DFT results

Task: estimate the rVV10 result for Si2CGe (space group P-6m2) (at 3 GPa).
Answer: ΔV/V0 -12.35 %

Task: estimate the PET-OMat-S (machine-learned potential) result for BInNP (space group P3m1, no. 156).
Answer: mean atomic volume 14.1 Å^3/atom

Task: estimate the GGA-PBE result for CuPt-ordered AlAs2Ga (space group R3m, no. 160).
Answer: theoretical density 4.333 g cm⁻³, average nearest-neighbour interatomic distance 2.483 Å, cell parameter a 4.058 Å, unit-cell edge length c 19.87 Å and average distance from the As site to its 4 nearest neighbors 2.485 Å

Task: estimate the PBE0@PBE result for cubic CsCdCl3 (space group Pm-3m) (+1% biaxial strain in the (001) plane).
Answer: calculated bandgap energy 3.83 eV
Experiment gives unstrained CsCdCl3 (P63/mmc) an optical gap of 4.75 eV (optical absorption).

Q: What does GGA-PBE give for MoO6W (space group Amm2, no. 38) (under an applied pressure of 3 GPa) (remark: without LO-TO splitting)?
A: The highest Γ-point phonon frequency is 963 cm⁻¹.

Q: What does PET-OMat-S (machine-learned potential) give for GaMg6NZn2 (space group P4/mmm, no. 123)?
A: The elastic constant C44 is 6.60 GPa.

Task: estimate the GGA-PBEsol result for anatase titanium dioxide (space group I4_1/amd, no. 141) ((100) plane strained biaxially by +3%).
Answer: electron effective mass m* 0.61 m0
In the lab, unstrained TiO2 (anatase, I41/amd) shows an electron mass of 1 m_e (smallest effective mass, slightly oxygen-deficient).

Task: estimate the PET-OMat-S (machine-learned potential) result for Cd4KP3 (space group R-3m, no. 166).
Answer: mean atomic volume 25.3 Å^3/atom
Experiment gives it a volume of 24.20 Å³/atom (200 K, diffraction).

Task: estimate the GW (G₀W₀@PBE) result for Ba2O6SnTi (space group Fm-3m, no. 225) (under an applied pressure of 8 GPa).
Answer: calculated bandgap energy 5.05 eV

Q: What does GGA-PBEsol give for B1 hafnium nitride (remark: without LO-TO splitting)?
A: The highest Γ-point phonon frequency is 512 cm⁻¹.

Task: estimate the PBE+D3 result for C6Si5Sn (space group P3m1, no. 156) ((0001) plane strained biaxially by +1.5%).
Answer: electron effective mass m* 0.39 m0

Q: What does GGA-PBEsol give for O6Pb2SnTi (space group P4mm, no. 99) (+1% uniaxial strain parallel to [001])?
A: The strain energy is 0.158 meV atom⁻¹ and the σ (uniaxial, tension positive) is 0.546 GPa.